First-principles data

crystal & space group & system & method & remark & result & expt. \\
\hline
Ba$_4$MnTaO$_8$ & Cmmm & - & PBE+U & - & maximum spin magnetic moment on a single atom 3.900 μB & - \\
PbSn$_3$O$_4$ & - & sheet & HSE06@PBE & doubtful & valence band maximum below the vacuum level 5.31 eV & - \\
CsMn$_2$P$_2$ & I4/mmm & biaxially strained by +0.8% in the (001) plane & MACE-MPA-0 (machine-learned potential) & - & E(ε) − E(0) 1.010 meV atom⁻¹; ⟨σ$_∥$⟩ (tension positive) 0.935 GPa & - \\
RbKMn$_2$F$_8$ & C2/m & - & PBE+U & - & length of lattice vector a 11.13 Å; b-axis length 11.13 Å; unit-cell edge length c 5.998 Å; angle between the a and c axes of the conventional cell 90.10 deg & - \\
SrRuO3 & I4/mcm & -1% biaxial strain in the (001) plane & GGA-PBE & - & length of lattice vector a 5.498 Å; unit-cell edge length c 8.099 Å; crystallographic density D$_x$ 6.421 g/cm^3; mean nearest-neighbour (NN) spacing 2.105 Å; shortest bond length from Ru to its first coordination sphere 1.981 Å; longest Ru bond length in the first coordination shell 2.025 Å & unstrained SrRuO3 (orthorhombic, Pnma): density = 6.484 g/cm³ \\
CaCdBr$_4$ & P2/m & -3% axial strain in the [001] direction & PBE+D3(BJ) & without LO-TO splitting & top zone-centre optical mode 223 1/cm & - \\
Na2FeO4 & Cmcm & spins ferromagnetic & GGA-PBE & - & formation enthalpy -1.37 eV atom⁻¹ & Na2FeO4 (phase not stated): formation enthalpy = -251 kcal/mol \\
HfCrN$_2$ & P-6m2 & - & r²SCAN & - & mean Fermi velocity ⟨v$_F$⟩ 1.549 10⁵ m/s & - \\
vacancy-ordered double perovskite Cs$_2$SnCl$_6$ & - & - & GGA-PBEsol & - & mean atomic volume 30.6 A^3/atom & volume = 30.77 Å³/atom (diffraction) \\
NaCrSe$_2$ & R-3m & biaxially strained by +1% in the (0001) plane & MACE-MPA-0 (machine-learned potential) & - & E(ε) − E(0) 1.492 meV atom⁻¹; ⟨σ$_∥$⟩ (tension positive) 1.100 GPa & - \\
cubic CsCaBr$_3$ & - & 1.5 GPa & r²SCAN & - & mean atomic volume 35.2 A^3/atom & - \\
ScSbSeTe$_2$ & P2$_1$/m & biaxially strained by -3% in the (001) plane & HSE06 & - & theoretical E$_g$^dir 1.499 eV & - \\